crystal & symmetry & case & method & remark & result & lab value \\
\hline
Hf2N5V3 & R-3m, no. 166 & - & MACE-MPA-0 (machine-learned potential) & - & lowest optical phonon at the zone centre (negative if imaginary) 80.77 cm⁻¹ & - \\
aragonite CaCO3 & Pnma & - & GGA-PBEsol & - & mean electron effective mass 1.03 electron masses & - \\
LiCr3Co2O8 & R3m & - & PBE+U & - & net magnetic moment 0.36 μB per atom & - \\
CoNi3Si4 & Pm, no. 6 & - & GGA-PBEsol & - & calculated band gap 0.00 eV & - \\
AgTi2 & I4/mmm, no. 139 & - & SevenNet-0 (machine-learned potential) & - & formation energy -0.13 eV per atom & formation enthalpy = -6.901 kJ/mol (powder, direct synthesis calorimetry) \\
AgBr4CuRb & P4/nmm, no. 129 & - & MACE-MPA-0 (machine-learned potential) & - & bulk modulus 17 GPa & - \\
GeSiC2 & R3m & at 4.5 GPa & PBE+D3(BJ) & doubtful & calculated band gap 0.00 eV & - \\
CoCu2Ni2 & R-3m, no. 166 & -0.5% biaxial strain in the (10-10) plane & GGA-PBEsol & - & strain normal to the (10-10) plane 0.409 % & - \\
HfO10Zr4 & I4/mmm, no. 139 & - & SCAN & doubtful & hole mass (harmonic mean over directions) 0.728 m_e & - \\
CoCs2O4Si & Cmc2_1, no. 36 & spins ferromagnetic & GGA-PBEsol & - & volume 18.0 Å³ per atom & CoCs2O4Si (Cmc21): volume = 18.46 Å³/atom (diffraction) \\
tetragonal sodium niobate & P4/mbm, no. 127 & - & LAK & doubtful: it includes the strain energy of another functional's geometry & formation energy -2.69 eV per atom & NaNbO3 (Pbcm): formation enthalpy = -1315.9 kJ/mol (298 K) \\
Cd2ClP & R3m, no. 160 & - & PBE+D3(BJ) & - & bulk modulus 34 GPa & - \\